Relaxed structures from a DFT study of Cu on Ba's site in BaTiO3 (R3m)

They can include metastable forms and reference structures, such as a clean host or a free molecule. Learned potentials proposed many of the starting structures, and made any amorphous part.

A periodic cell (Ba11CuO36Ti12, charge -1), relaxed in r2SCAN with forces of up to 0.16 eV/Å left:
60
Lattice="-5.6797 6.5584 -4.6628 2.8399 8.198 4.6628 5.6797 6.5584 -4.6628" pbc="T T T"
O 2.805 9.881 -6.977
Ba 0.035 9.846 -6.938
O 1.382 12.303 -6.905
O -0.024 14.769 -6.907
Ti 0.092 13.174 -5.916
Ti -2.771 8.174 -5.755
Ti 3.004 8.113 -5.702
O 1.344 13.911 -4.654
O -2.977 6.597 -4.646
Ba 0.012 6.55 -4.61
O 2.775 6.572 -4.617
O -1.482 8.981 -4.623
O 1.367 9.018 -4.585
O 4.197 9.03 -4.626
O -0.036 11.421 -4.579
Ba -2.799 11.497 -4.608
Ba 2.875 11.484 -4.618
O 4.195 13.954 -4.594
Ba 0.021 16.39 -4.599
O 2.795 16.424 -4.623
Ti 5.787 9.837 -3.505
Ti 0.1 9.868 -3.491
Ti -2.77 4.871 -3.406
Ti 3.001 4.915 -3.433
Ti 2.933 14.734 -3.432
Ba 0.032 3.273 -2.266
O 2.812 3.312 -2.29
O -1.485 5.73 -2.324
O 4.202 5.723 -2.259
Ba -2.818 8.192 -2.298
Ba 2.892 8.201 -2.284
O 1.357 10.632 -2.305
O 7.039 10.651 -2.303
Ba 0.07 13.096 -2.339
O 2.803 13.138 -2.304
Ba 5.724 13.111 -2.261
O 1.356 15.595 -2.259
O 4.19 15.558 -2.32
O 1.365 5.762 -2.248
O -0.036 8.164 -2.25
O -1.492 10.683 -2.246
O 4.189 10.678 -2.242
Ti 0.101 6.599 -1.141
Ti -2.768 11.457 -1.087
Ti 2.94 11.456 -1.088
Cu -2.084 14.296 -0.499
O 1.352 7.36 0.045
Ba 0.022 9.844 0.048
O 2.788 9.87 0.049
O -1.503 12.308 0.033
O 4.19 12.294 0.026
O 1.39 2.527 0.068
O -0.044 4.895 0.073
O 4.175 7.413 0.086
O 1.341 12.341 0.05
O 7.026 12.288 0.074
Ti 2.925 8.195 1.258
O 4.203 9.036 2.349
O 2.811 6.618 2.412
O 1.344 9.055 2.374
